Simulation summary

CaHgC4 (space group Fmmm) by r²SCAN+rVV10 => shear modulus 72 GPa, Young's modulus 174 GPa
monoclinic CeTh2C6 (space group C2/c) by r2SCAN (remark: the magnetic order is undecided) => site magnetic moment (max.) 0.44 Bohr magnetons, spontaneous magnetization 0.05 T, magnitude of the spin polarization at the Fermi level 25 %, E(lowest non-FM order) − E(FM) 1 meV per magnetic atom
rhombohedral Bi2TeS2 (space group R3m) by HSE06 => calculated Eg^dir 1.00 eV
trigonal Bi2Ge2S5 (space group P-3m1) by HSE06 => isolated monolayer bandgap (HSE06) 1.20 eV
BeTiN2 (space group P3m1) by r2SCAN => shear modulus 136 GPa, Young's modulus 342 GPa
rhombohedral TlAsO3 (space group R-3) by HSE06 => calculated electronic band gap 3.39 eV
γ-Ag2WO4 (space group Fd-3m) by r2SCAN => magnetic moment 0.00 μB/atom
Ba3GeO (space group Pnma), start: r²SCAN by GW (G0W0@r²SCAN) => calculated electronic band gap 0.77 eV; vs experimental value: optical gap 0.58 eV (at an unstated temperature, by diffuse reflectance, on a polycrystal)
monoclinic Ce2W3O12 (space group C2/c) by HSE06 => calculated Eg^dir 3.17 eV, mass per unit volume 6.64 g/cc, E_hull (compound itself excluded from the hull) -23 meV atom⁻¹; vs experimental value: density 6.77 g/cm³ (monoclinic)
Zn4SnP2S3 (space group I-4m2) by HSEsol => magnetic moment 0.00 μB/atom
tetragonal RhIr3P2 (space group I41md), (101) surface plane by r2SCAN => surface energy γ 1.94 J/m2
orthorhombic Sr3NiCu2 (space group Cmcm) by r2SCAN => K0 29 GPa
orthorhombic BaAgO2 (space group Pnma) by HSE06 => calculated electronic band gap 0.68 eV
orthorhombic ordered Sn0.75Ge0.25O2 (space group Immm) by r2SCAN => volume 11.4 A^3/atom
tetragonal TiFe5Si2 (space group P4/mmm) by r2SCAN => K0 252 GPa
monoclinic Nb4Fe5Ni2Si (space group C2/m), (11-1) surface plane by r2SCAN => surface energy γ 2.64 J/m2
cubic Mg3Pd20Si6 (space group Fm-3m) by r2SCAN => K0 159 GPa
monoclinic Cu2V4O11 (space group C2/m) by r²SCAN+U+rVV10 => volume 12.3 A^3/atom
triclinic Mg3In4Al3SnSbN12 (space group P1) by r2SCAN => K0 151 GPa
cubic Rb2SrXeO6 (space group Fm-3m) by HSE06 => calculated Eg^dir 3.79 eV, calculated band gap including spin-orbit coupling 3.79 eV
tetragonal BaLaO (space group P4/nmm) by r2SCAN => elongation of the crystal's equilibrium form 1, equilibrium crystal shape (ECS) flatness 1.24, relative area of the most exposed facet family in the Wulff construction 31 %, weighted surface energy of the Wulff shape 0.46 J/m2, formation energy of a 5 nm nanoparticle -1.882 eV per atom, equilibrium crystal shape (ECS) sphericity Ψ 0.92
KAl11O17 (space group P63/mmc) by r2SCAN => calculated electronic band gap 5.69 eV
orthorhombic GaSnTaO6 (space group Pbcn) by HSE06 => calculated electronic band gap 5.24 eV
tetragonal Na2BeSiSe4 (space group I-4) by r2SCAN => magnetic moment 0.00 μB/atom